Simulation summary

Within r2SCAN meta-GGA, SrAu4S3 [P4/nmm] is found to have a D$_{calc}$ of 8.03 g/cm^3, a ΔE vs. competing phases of 193 meV per atom and a cohesive energy E$_c$ of 3.55 eV atom⁻¹.
Within r2SCAN meta-GGA, Al$_3$BC$_3$(0001) [P6$_3$/mmc] (remark: may be polar) is found to have a surface formation energy of 2.13 J/m2.
Within r²SCAN+rVV10, BiSn$_2$Al [P$\bar{3}$] is found to have a total magnetic moment per atom of 0.00 μ_B/atom.
Within r2SCAN meta-GGA, IrSiP [Pmn2$_1$] is found to have a total magnetic moment per atom of 0.00 μ_B/atom.
Experiment gives Ti3Cu (P4/mmm) a volume of 15.53 Å³/atom (diffraction). Within r2SCAN meta-GGA, Ti3Cu [Pm-3n] is found to have an average volume per atom of 15.4 Å3/atom.
Zn$_4$Ge$_4$SbAs$_7$ [F$\bar{4}$3m] was studied in r2SCAN meta-GGA, where its D$_{calc}$ equals 5.27 g/cm^3, its ΔE vs. competing phases equals 131 meV per atom, its cohesive energy E$_c$ equals 2.83 eV atom⁻¹ and its DOS at E$_F$ equals 0.34 per eV per atom.
VBiO$_3$ [P2$_1$/c] was studied in r²SCAN+U, where its site magnetic moment (max.) equals 1.53 Bohr magnetons and its energy gain of the FM state over the most stable alternative spin configuration equals -2 meV per magnetic atom.
Na3AgPd2Te4 [Pmn21] was studied in r²SCAN+rVV10, where its ΔE$_f$ equals -0.62 eV atom⁻¹.
Within r2SCAN meta-GGA, Rh$_4$O$_3$ [Pmmm] (remark: the magnetic order is undecided) is found to have a site magnetic moment (max.) of 0.10 Bohr magnetons, a μ_0M_s of 0.01 T, an abs(P(E$_F$)) of 2 % and an energy gain of the FM state over the most stable alternative spin configuration of 0.0 meV per magnetic atom.
Within r²SCAN+rVV10, SnIn$_2$CdAs$_4$(211) [I$\bar{4}$] is found to have a surface formation energy of 0.72 J/m2.
Bi$_2$Ba$_6$O$_{11}$ [P1] was studied in r2SCAN meta-GGA, where its reaction energy for O$_2$ evolution equals 2.20 eV per molecule and its mass loss as O$_2$ in the first decomposition step equals 1.1 %.
Within r²SCAN+rVV10, SnMo2Se5 [P1] is found to have a calculated band gap of 0.65 eV.